Calculations on NbMnRhGa in F-43m with r²SCAN yield a largest spin magnetic moment in an atom-centered sphere of 3.35 μB.

With r2SCAN+U, we obtain for Rb4CaNp3O12 in Im-3m a largest spin magnetic moment in an atom-centered sphere of 0.99 μB.

With r2SCAN+U+rVV10, we obtain for Rb3Mn2I2Br5 in I4/mmm a largest spin magnetic moment in an atom-centered sphere of 4.52 μB.

Calculations on Ti3Sb in Cmcm with r²SCAN yield a largest spin magnetic moment in an atom-centered sphere of 0.66 μB.

Calculations on Na3Ca2NpSe6 in C2/m with r2SCAN+rVV10 yield a largest spin magnetic moment in an atom-centered sphere of 2.63 μB.

Calculations on GaTaVO6 in P42nm with r2SCAN+U yield a largest spin magnetic moment in an atom-centered sphere of 0.82 μB, an avg. spin splitting (VBM − 1 eV to VBM) of 0.020 eV, an average spin splitting in the lowest 1 eV of unoccupied states of 0.048 eV and an energy difference E_non-AM − EAM between the most stable non-altermagnetic and altermagnetic orders of -0.1 meV per magnetic atom.

With r2SCAN+U, we obtain for AgNiIrF6 in P-31c a largest spin magnetic moment in an atom-centered sphere of 1.75 μB.

Calculations on CrFe3As4 in Pm with r²SCAN yield a largest spin magnetic moment in an atom-centered sphere of 2.58 μB.

With r²SCAN, we obtain for TaCr2Pt8 in Immm a largest spin magnetic moment in an atom-centered sphere of 2.99 μB.

Calculations on CoNb2Se6 in C2/m with r2SCAN+rVV10 yield a largest spin magnetic moment in an atom-centered sphere of 1.28 μB.

With r²SCAN, we obtain for LaCo2Ga2 in I4/mmm a largest spin magnetic moment in an atom-centered sphere of 1.35 μB.

Calculations on Mn3Sc3S8 in C2/m with r²SCAN yield a largest spin magnetic moment in an atom-centered sphere of 4.14 μB.

With r2SCAN+U, we obtain for LaBi3Cr4O12 in Pm a largest spin magnetic moment in an atom-centered sphere of 2.40 μB, an avg. spin splitting (VBM − 1 eV to VBM) of 0.033 eV, an average spin splitting in the lowest 1 eV of unoccupied states of 0.021 eV and an energy difference E_non-AM − EAM between the most stable non-altermagnetic and altermagnetic orders of 2.6 meV per magnetic atom.

With r²SCAN, we obtain for Y5Co2Te in I4/mcm a largest spin magnetic moment in an atom-centered sphere of 1.31 μB and an energy difference E_non-AM − EAM between the most stable non-altermagnetic and altermagnetic orders of -29 meV per magnetic atom.

Calculations on NbMnIr6 in P-6m2 with r²SCAN yield a largest spin magnetic moment in an atom-centered sphere of 3.52 μB.

With r²SCAN, we obtain for Nb2VFe in P4/mmm a largest spin magnetic moment in an atom-centered sphere of 1.63 μB.

Calculations on FeIr5 in P2/m with r²SCAN yield a largest spin magnetic moment in an atom-centered sphere of 3.24 μB.

With r²SCAN, we obtain for URhIn5 in P4/mmm a largest spin magnetic moment in an atom-centered sphere of 2.60 μB. In the lab, it shows an ordered moment of 1.65 μB (single crystal, for U, single-crystal neutron diffraction).

With r²SCAN, we obtain for GdPt3 in Pm-3m a largest spin magnetic moment in an atom-centered sphere of 7.01 μB.

With r²SCAN, we obtain for Sr8Co3N8 in C2/m a largest spin magnetic moment in an atom-centered sphere of 2.12 μB.

With r2SCAN+U, we obtain for MgMnGaO4 in P4122 a largest spin magnetic moment in an atom-centered sphere of 3.37 μB and an energy difference E_non-AM − EAM between the most stable non-altermagnetic and altermagnetic orders of -2.0 meV per magnetic atom.

With r²SCAN, we obtain for Ce4PuS10 in I4/m a largest spin magnetic moment in an atom-centered sphere of 4.10 μB.

Calculations on MnPd6Au2 in P-1 with r²SCAN yield a largest spin magnetic moment in an atom-centered sphere of 4.26 μB.

With r²SCAN, we obtain for Ca2NiN2 in I4/mmm a largest spin magnetic moment in an atom-centered sphere of 1.09 μB.

Calculations on Co5NiIr6 in Immm with r²SCAN yield a largest spin magnetic moment in an atom-centered sphere of 2.12 μB.

Calculations on CsBa2Cr2H11 in I4/mmm with r²SCAN yield a largest spin magnetic moment in an atom-centered sphere of 2.14 μB.

With r2SCAN+U, we obtain for Mn2O3(OH) in Pmc21 a largest spin magnetic moment in an atom-centered sphere of 3.30 μB, an avg. spin splitting (VBM − 1 eV to VBM) of 0.011 eV and an average spin splitting in the lowest 1 eV of unoccupied states of 0.013 eV.

With r2SCAN+U, we obtain for Ba2VO4 in P21/c a largest spin magnetic moment in an atom-centered sphere of 0.69 μB and an energy difference E_non-AM − EAM between the most stable non-altermagnetic and altermagnetic orders of -1.4 meV per magnetic atom.

With r2SCAN+U+rVV10, we obtain for Co4(C2O4)(PO4)2·2H2O in P21/c a largest spin magnetic moment in an atom-centered sphere of 2.60 μB and an energy difference E_non-AM − EAM between the most stable non-altermagnetic and altermagnetic orders of -1.4 meV per magnetic atom.

Calculations on HfVNi2Cu2Al2 in P-4m2 with r²SCAN yield a largest spin magnetic moment in an atom-centered sphere of 0.48 μB.

Calculations on YCr4Al8 in I4/mmm with r²SCAN yield a largest spin magnetic moment in an atom-centered sphere of 2.89 μB and an energy difference E_non-AM − EAM between the most stable non-altermagnetic and altermagnetic orders of -208 meV per magnetic atom.

Calculations on Ru2FeGa in P4/mmm with r²SCAN yield a largest spin magnetic moment in an atom-centered sphere of 3.17 μB.